DFT results

Task: estimate the PBEsol result for CaF2 (Fm-3m) (+2% uniaxial strain along [110]) (remark: without LO-TO splitting).
Answer: top zone-centre optical mode 320 cm-1
Experimentally, unstrained CaF2 (fluorite, Fm-3m) has a highest zone-centre phonon of 320 cm⁻¹ (Raman spectroscopy).

Task: estimate the r2SCAN+rVV10+SOC result for monoclinic Cd<sub>2</sub>SbAsS<sub>4</sub>Br<sub>2</sub> (Cm) (remark: doubtful).
Answer: electron effective mass 0.52 m_0

Q: What does HSE12 give for trigonal Mg<sub>3</sub>Mn<sub>3</sub>Se<sub>4</sub>Te<sub>2</sub> (P3m1) (constrained to the Mg<sub>3</sub>Zn<sub>3</sub>Se<sub>4</sub>Te<sub>2</sub> lattice)?
A: The largest atomic spin magnetic moment is 4.555 μB.

Task: estimate the r²SCAN result for MgAgAl4 (C2/m).
Answer: calculated band gap 0.0 eV

Task: estimate the HSE06 result for orthorhombic Ca<sub>2</sub>AuNi<sub>2</sub> (Immm).
Answer: electronic DOS in a window of about ±0.2 eV centered on the Fermi energy 0.332 states/eV per atom

Task: estimate the PET-OMat-S (machine-learned potential) result for orthorhombic Sc<sub>3</sub>NiCu<sub>2</sub> (Cmmm) (biaxially strained by +3% in the (001) plane, cell otherwise fixed).
Answer: lowest zone-center optical phonon frequency (negative if imaginary) 35.79 cm-1

Q: What does HISS give for tetragonal ScHfZnSn (P4mm)?
A: The electronic DOS in a window of about ±0.2 eV centered on the Fermi energy is 0.669 states/eV per atom and the average electron speed at the Fermi level is 3.919 10⁵ m/s.

Task: estimate the PBEsol result for trigonal SrCaHg<sub>2</sub>Sn<sub>2</sub> (P3m1).
Answer: calculated band gap 0.0 eV

Task: estimate the rev-vdW-DF2 result for tetragonal CeFeGe<sub>3</sub> (I4mm) (+2% [001] uniaxial strain, lateral dimensions fixed) (remark: doubtful: the average over energy may be far from the value at the Fermi level itself, and can even change the other way).
Answer: electronic DOS in a window of about ±0.2 eV centered on the Fermi energy 1.736 states/eV per atom

Q: What does r²SCAN give for hexagonal KAlO<sub>2</sub> (potassium aluminate) (P6<sub>3</sub>/mmc)?
A: The calculated smallest direct gap is 5.408 eV.

Q: What does PBEsol give for zinc-blende ZnS (F-43m) ((110) in-plane biaxial strain of +1.6%)?
A: The volume is 20 A^3/atom.
Experiment gives unstrained ZnS (F-43m) a volume of 19.78 Å³/atom (diffraction).

Task: estimate the r²SCAN result for rhombohedral AlBN<sub>2</sub> (R3m) (at p = 6 GPa) (remark: without LO-TO splitting).
Answer: top zone-centre optical mode 1045 cm-1

Task: estimate the r²SCAN result for MnZnGa (P4/nmm).
Answer: calculated band gap 0.0 eV

Q: What does HSE06 give for tetragonal BaSr<sub>3</sub>Zn<sub>2</sub> (P4mm)?
A: The E<sub>f</sub> is -0.1 eV/atom.

Task: estimate the SevenNet-0 (machine-learned potential) result for PbSi5C4Ge2 (P3m1) (remark: doubtful: it relaxed to a cell whose proportions differ from the given one's by over 8%).
Answer: elastic stiffness c44 28.62 GPa, ν<sub>H</sub> 0.322, longitudinal wave speed c<sub>L</sub> in a polycrystal 5.107 km/s, aggregate shear-wave velocity V<sub>S</sub> 2.618 km/s and Debye temperature Θ<sub>D</sub> from the average sound velocity 354.4 K

Q: What does HSE06 give for rhombohedral KSmSe<sub>2</sub> (R-3m) (at p = 1 GPa)?
A: The total magnetic moment per atom is 1.2 μB/atom.